Computed values

Crystal	Space group	Case	Theory	Remark	Result	measured
Al5As4Bi	I-4	-	DFT-r2SCAN	-	C13 50.09 GPa; C33 106.0 GPa; C44 52.54 GPa; Poisson's ratio ν_H in the Hill approximation 0.253; polycrystalline longitudinal sound velocity 5.301 km/s; v_t (polycrystal) 3.051 km/s	-
BiNbO4	Cmc21	-1% uniaxial strain along [010]	DFT-r2SCAN	-	lattice parameter a 3.922 angstrom; b-axis length 14.94 angstrom; lattice parameter c 5.638 angstrom; volumetric mass density 7.356 g/cm3; average distance from each atom to its closest neighbor 2.011 angstrom; minimum distance from Nb to its nearest neighbors 1.852 angstrom	unstrained BiNbO4 (phase not stated): density 7.297 g/cm³ (from XRD lattice parameters)
MnO	R-3m	-3.6% biaxial strain in the (0001) plane, other dimensions held	DFT-r2SCAN	-	highest Gamma-point phonon wavenumber of the calculated cell 524.2 cm^-1; largest local magnetic moment (spin contribution) 4.405 Bohr magnetons; strain energy 38.18 meV per atom; mean in-plane normal stress in the tension-positive convention -17.33 GPa	unstrained MnO (NaCl type, rhombohedrally distorted, R-3m): ordered moment 4.7 μB (for Mn)
pyrite-type palladium diselenide	-	at a pressure of 4 GPa	rMS-RPBEl	-	reflectivity R(λ = 589 nm) 43.31 %; 589 nm refractive index 2.276; extinction coefficient at 589 nm 2.308; 193 nm refractive index 1.636; extinction coefficient at 193 nm 1.256	-
LaMnAl6	P4/mmm	spins alternating (100) planes	r²SCAN+rVV10	-	electronic density of states near the Fermi level (within about 0.4 eV) 0.420 states/eV per atom; largest local magnetic moment (spin contribution) 2.941 Bohr magnetons	-
CsScH2P2O8	P2_1/c	uniaxial [100] strain of +1.5%	DFT-PBEsol	-	volume 12.8 Å³ per atom	unstrained CsScH2P2O8 (P21/c): volume 12.88 Å³/atom (295 K, diffraction)
ZnTe	P63/mmc	-	PBEsol+D3	-	electronic density of states near the Fermi level (within about 0.2 eV) 0.273 states/eV per atom; mean carrier speed at the Fermi energy 6.163 10⁵ m/s; relative energy E_rel vs. the P63mc (form 1) polymorph 222.8 meV per atom	-
LaMnNP	P4/nmm	(001)-layered antiferromagnetic order	DFT-HSE06	-	calculated bandgap energy 0.00 eV	-
ZrNb2Si2C5	P3m1	-	vdW-DF2	-	formation enthalpy -0.07 eV per atom	-
Au2NiSn	R3m	-	DFT-r2SCAN	-	formation enthalpy 0.05 eV per atom	-
Ba6Cr3O14	P3	-	SevenNet-l3i5 (machine-learned potential)	-	frequency of the lowest Γ-point optical mode (negative values denote imaginary frequencies) -194.0 cm^-1	-
CsKNaYCl6	F-43m	-	DFT-PBEsol	doubtful; without LO-TO splitting	highest Γ-point phonon frequency 291 cm^-1	-
CoPS (cobalt phosphosulphide)	P2_1/c	-	DFT-r2SCAN	-	volume 13.4 Å³ per atom	-
CdBi2S4	C2/m	-	RS-DDH	-	calculated bandgap energy 1.90 eV	-
CaBAsO5	P3121	-	DFT-PBEsol	-	formation enthalpy -2.26 eV per atom	-
MoFe3Te4	P-43m	-	DFT-PBEsol	-	formation enthalpy 0.12 eV per atom	-
Ta3WCo8	R3m	magnetic ordering: ferromagnetic	DFT-PBEsol	-	electronic density of states near the Fermi level (within about 0.4 eV) 1.463 states/eV per atom; spin polarisation in the vicinity of the Fermi level -7.93 %; largest local magnetic moment (spin contribution) 0.312 Bohr magnetons	-
OsSn2	I4/mcm	uniaxial [100] strain of +1.5%	DFT-r2SCAN	-	lattice parameter c 5.717 angstrom; volumetric mass density 11.88 g/cm3; average distance from each atom to its closest neighbor 2.813 angstrom; minimum distance from Os to its nearest neighbors 2.813 angstrom; d_max from Os to its first coordination shell 2.861 angstrom; average lateral strain -0.407 %	-
SrTaSbO6	P312	-	BLYP	-	calculated E_g (direct) 3.118 eV	-
Sr2In6Si	P-3m1	-	HSEsol	-	electronic density of states near the Fermi level (within about 0.2 eV) 0.394 states/eV per atom	-
Tl3AsS3	R3m	under biaxial strain of +1.6% in the (0001) plane, other dimensions fixed	DFT-PBEsol	-	frequency of the lowest Γ-point optical mode (negative values denote imaginary frequencies) 21.24 cm^-1	-
Yb2H3Br	P-3m1	-	SevenNet-0 (machine-learned potential)	-	G_H 27.01 GPa; Hill-averaged Young's modulus 65.45 GPa; C11 67.31 GPa; C12 22.92 GPa; C13 16.05 GPa; C33 97.94 GPa	-
Mo2Re2S3Te5	P3m1	at a pressure of 0.5 GPa	r²SCAN+rVV10	-	magnetic moment per atom 0.08 μB/atom	-
La2MnCo3P4	P-4m2	-	DFT (LDA)	doubtful: it includes the strain energy of another functional's geometry	formation enthalpy -1.05 eV per atom	-
Zr4AlIn	Pm	-	DFT (LDA)	-	electronic density of states near the Fermi level (within about 0.4 eV) 0.982 states/eV per atom	-
C8H14O4	P1	(010) plane strained biaxially by +1%	r²SCAN+D3(BJ)	-	volume 8.1 Å³ per atom	unstrained C8H14O4 (P1): volume 8.53 Å³/atom (296 K, diffraction)
LaInMgTeSe2	Pm	-	DFT-HSE06	-	calculated E_g (direct) 2.181 eV	-
K3Mg2F7	I4/mmm	-1% biaxial strain in the (001) plane	DFT-PBEsol	-	orientationally averaged effective hole mass (harmonic average) 3.359 m_0; strain energy 1.518 meV per atom; mean in-plane normal stress in the tension-positive convention -1.354 GPa	-
AgGaGeSe4	I-4	-	r²SCANh	-	calculated bandgap energy 2.18 eV	AgGaGeSe4 (tetragonal): band gap 2.27 eV
Cd4SnS3Te2	R3m	-	r²SCAN+rVV10	-	lattice parameter a 4.072 angstrom; lattice parameter c 49.73 angstrom; volumetric mass density 6.416 g/cm3; average distance from each atom to its closest neighbor 2.828 angstrom	-
Co2AlSi2	P-3m1	(0001) plane strained biaxially by -3%	MACE-MPA-0 (machine-learned potential)	-	volume 11.9 Å³ per atom	-
Ga8N4As3Sb	P3m1	-	PET-OMAD-S (machine-learned potential)	-	G_H 29.73 GPa; Hill-averaged Young's modulus 79.92 GPa; C11 112.4 GPa; C12 62.65 GPa; C13 65.71 GPa; C33 169.7 GPa	-